First-principles data

hybrid DFT (HSE06) run on Sc-Ag compound ScAg5 in #216 finished: computed bandgap = 0.00 eV
SCAN+rVV10 run on Ta-Ru compound Ta3Ru in #225, lattice fixed to that of Ta3Nb finished: near-Fermi-level density of states (DOS, window half-width ≈ 0.2 eV) = 0.668 states/eV per atom, mean Fermi velocity ⟨v_F⟩ = 4.846 10⁵ m/s
DFT (PBEsol) run on In3GaP2Sb2 in R3m, +3.6% biaxial strain in the (0001) plane, other dimensions held finished: near-Fermi-level density of states (DOS, window half-width ≈ 0.2 eV) = 0.046 states/eV per atom, total energy per atom referenced to zero strain = 27.38 meV atom⁻¹, mean biaxial stress (tension positive) = 3.952 GPa
SCAN0 run on GaAlAsSb in Pmc21, +1% biaxial strain in the (100) plane, other dimensions held finished: computed minimum direct band gap = 1.578 eV, total energy per atom referenced to zero strain = 2.244 meV atom⁻¹, mean biaxial stress (tension positive) = 1.627 GPa
r2SCAN+SOC run on niobium telluride (NbTe) in #187 finished: near-Fermi-level density of states (DOS, window half-width ≈ 0.4 eV) = 0.655 states/eV per atom
CHGNet 0.3.0+D3(BJ) (machine-learned potential) run on β-HfNBr finished: mean atomic volume = 18.2 Å^3/atom [expt.: HfNBr (Pmmn): volume 21.12 Å³/atom (diffraction)]
DFT (PBEsol) run on magnesium aluminum gallium sulfide (Mg3AlGaS6) in #160 (remark: without LO-TO splitting) finished: top zone-centre optical mode = 423 1/cm
rev-vdW-DF2 run on Pb1 Pt1 S2 Se2 in #44 finished: ΔH_f = -0.27 eV/atom
DFT (PBEsol) run on titanium niobium nitride (TiNb5N6) in #189 finished: mean atomic volume = 10.3 Å^3/atom
DFT (r2SCAN) run on francium lithium chloride (Fr2Li3Cl5) in #12 finished: lowest q = 0 optical phonon frequency ν_opt (minus sign if imaginary) = 31.00 1/cm
mTASK run on Br1 H4 I1 Li2 O2 in #25 (remark: doubtful) finished: hole effective mass m_h* harmonically averaged over directions = 0.935 m_e
DFT (PBEsol) run on Cd1 Cu2 S2 Sn1 Te2 in #5 finished: Hill shear modulus = 21.87 GPa, Young's modulus (Voigt–Reuss–Hill average) = 58.63 GPa, highest zone-center phonon frequency of the computed cell = 304.1 1/cm, Voigt-Reuss-Hill Poisson ratio ν_VRH = 0.341, polycrystalline longitudinal elastic wave velocity v_l = 3.988 km/s, speed of sound (shear waves, polycrystal) = 1.960 km/s
PET-OMat-S (machine-learned potential) run on Ti-Mn-Ga compound TiMnGa in #107, lattice fixed to that of VMnGa (remark: without LO-TO splitting) finished: top zone-centre optical mode = 348 1/cm
DFT (PBEsol) run on Bi2 Br1 In1 O4 in #123 finished: computed minimum direct band gap = 1.928 eV
hybrid DFT (HSE06) run on hafnium ruthenium boride (HfRu2B2) in #139, external pressure of 8 GPa finished: mean atomic volume = 11.6 Å^3/atom
DFT (r2SCAN) run on Cr-Rh compound CrRh in #51 finished: cell parameter a = 4.153 angstrom, unit-cell parameter b = 2.640 angstrom, unit-cell parameter c = 4.583 angstrom, ρ = 10.24 g/cm³, average nearest-neighbor distance ⟨d_NN⟩ = 2.551 angstrom, shortest Cr–neighbor distance in the first coordination shell = 2.544 angstrom